Calculated properties

We ran r2SCAN on ordered Sn0.1Si0.9 (R3m) (lattice parameters set to GeSi9 values) and found that its mean distance to the closest neighbouring atom is 2.331 angstrom and its average of the 4 shortest interatomic distances from the Sn site is 2.482 angstrom.

When GaAgSSe (Pm) is calculated with PBE+D3(BJ) (remark: doubtful), the a is 3.843 angstrom, the mean distance to the closest neighbouring atom is 2.538 angstrom and the longest Ag bond length in the first coordination shell is 2.721 angstrom.

When Ag2Mo5 (Fmmm) is calculated with PET-OMat-S (machine-learned potential) (remark: without LO-TO splitting), the ω_max(Γ) is 244 cm-1.

We ran HSE06@PBE on LaPbBaPO6 (F-43m) (under biaxial strain of +2% in the (001) plane) and found that its calculated bandgap is 4.33 eV.

When AuSe (P63/mmc) is calculated with LDA, the DOS near E_F (about ±0.2 eV) is 0.656 states/eV per atom.

We ran MACE-MPA-0+D3(BJ) (machine-learned potential) on ordered MoSe1.5Te0.5 (P3m1) (uniaxially strained by -1.5% along [11-20], zero transverse strain) and found that its wavenumber of the lowest-lying optical phonon at the Brillouin zone centre (negative if imaginary) is 21.12 cm-1.

We ran r²SCAN+rVV10 on NaCl-type stannous selenide and found that its V/N is 26.8 Å3/atom. In experiments on it, the volume is 27.27 Å³/atom (diffraction).

We ran GW (G0W0@PBE) on ordered Ga0.5Al0.5N (P3m1) (under biaxial strain of +2% in the (0001) plane) and found that its calculated lowest direct band-gap energy E_dir is 4.018 eV.

We ran SCAN on a 2D sheet of Sn2TiS3Se3 (+1% uniaxial strain along the shortest lattice vector, other dimensions fixed) (remark: doubtful) and found that its ionization energy is 6.43 eV.

When wurtzite cadmium(II) telluride is calculated with LDA, the calculated bandgap is 0.39 eV. When CdTe (P63mc) is measured, the band gap is 1.47 eV (film, UV-Vis absorption).

We ran WC on Sc3C2Br (P-3m1) and found that its average electron effective mass is 0.35 m_e.

When Sc2LuAlO6 (R3) is calculated with r2SCAN (remark: without LO-TO splitting), the ω_max(Γ) is 662 cm-1.

We ran GFN1-xTB (tight binding) on Ru3IrO8 (Cmmm) and found that its wavenumber of the lowest-lying optical phonon at the Brillouin zone centre (negative if imaginary) is 140.4 cm-1.

When platinum diphosphide (PtP2) (C2/c) is calculated with r2SCAN, the V/N is 16.9 Å3/atom. Measurements on PtP2 (Pa-3) find a volume of 15.40 Å³/atom (diffraction).

We ran PBE on Cu2RuTa (P4/mmm) and found that its DOS near E_F (about ±0.2 eV) is 0.652 states/eV per atom, its Fermi-surface average of v_F is 3.480 10⁵ m/s, its Hill-averaged shear modulus G_H is 64.20 GPa, its polycrystalline Young's modulus (Hill) is 174.0 GPa, its c11 is 274.4 GPa and its c12 is 201.2 GPa.

When NiTiGe (Pnma) (under biaxial strain of +2.4% in the (010) plane) is calculated with PBEsol, the longest Ni bond length in the first coordination shell is 3.056 angstrom and the out-of-plane strain ε_⊥ for the (010) orientation is -2.450 %.

We ran HSE06 on a 2D sheet of HfSSe (-0.8% uniaxial strain along the shortest lattice vector) and found that its electron affinity χ is 4.84 eV.

We ran r2SCAN on 4H-germanium and found that its calculated lowest direct band-gap energy E_dir is 0.274 eV.

When ordered PbZr0.5Ti0.5O3 (P4mm) (under biaxial strain of -1.2% in the (001) plane) is calculated with CHGNet 0.3.0 (machine-learned potential) (remark: doubtful: it relaxed to a cell whose proportions differ from the given one's by over 8%), the V/N is 15.1 Å3/atom.

We ran PBE0 on InCd2AlO5 (P63/mmc) (lattice parameters set to ScCd2InO5 values) and found that its calculated bandgap is 2.34 eV.

We ran PET-OMat-S (machine-learned potential) on BaSrSbCl (P4/mmm) and found that its c44 is 9.76 GPa, its ν (Hill average) is 0.267, its aggregate compressional wave velocity V_P is 3.406 km s⁻¹, its aggregate shear-wave velocity V_S is 1.920 km s⁻¹ and its elastic Debye temperature θ_D is 189.6 K.

We ran MACE-MPA-0 (machine-learned potential) on Nb2TiMoS8 (Cm) and found that its wavenumber of the lowest-lying optical phonon at the Brillouin zone centre (negative if imaginary) is -32.91 cm-1.

When scandium orthotantalate (ScTaO4) (C2/c) is calculated with PBE, the average of the 8 shortest interatomic distances from the Sc site is 2.269 angstrom.

When HfSnGe2O8 (I-4) is calculated with HSE06@PBE, the calculated bandgap is 4.21 eV.

We ran PET-OMat-S (machine-learned potential) on Ni2FeTeO6 (R3) (remark: not the ground state) and found that its Hill-averaged shear modulus G_H is 72.42 GPa, its polycrystalline Young's modulus (Hill) is 187.3 GPa, its c11 is 261.1 GPa, its c12 is 122.2 GPa, its c13 is 92.01 GPa and its c33 is 232.5 GPa.

When AsCuS2 (P3m1) is calculated with WC, the enthalpy of formation is -0.22 eV per atom.

We ran PBE+D3(BJ) on ordered In0.125Ga0.875Se (P3m1) (under biaxial strain of -4.5% in the (0001) plane) and found that its a is 3.636 angstrom, its unit cell dimension c is 32.80 angstrom, its crystallographic density D_x is 5.460 g/cm³, its mean distance to the closest neighbouring atom is 2.457 angstrom, its shortest Se–neighbor distance in the first coordination shell is 2.438 angstrom and its longest Se bond length in the first coordination shell is 2.586 angstrom.

When In2AsAl2N5 (R3m) is calculated with PET-OMat-S (machine-learned potential), the Hill-averaged shear modulus G_H is 49.78 GPa, the polycrystalline Young's modulus (Hill) is 132.2 GPa, the c11 is 202.8 GPa, the c12 is 110.3 GPa, the c13 is 83.23 GPa and the c33 is 194.2 GPa.

We ran HSE06 on InAlZnO4 (R3m) and found that its calculated lowest direct band-gap energy E_dir is 3.461 eV.

When ordered In0.5Al0.5Sb (P3m1) is calculated with GW (G0W0@PBE), the calculated lowest direct band-gap energy E_dir is 1.057 eV.

When ordered In0.5Ga0.5S0.5Se0.5 (P-6m2) (under biaxial strain of -1.5% in the (0001) plane) is calculated with PBE+D3(BJ), the out-of-plane strain ε_⊥ for the (0001) orientation is 1.021 %.

We ran LDA on a 2D sheet of BiAsS3 and found that its electron affinity χ is 5.49 eV.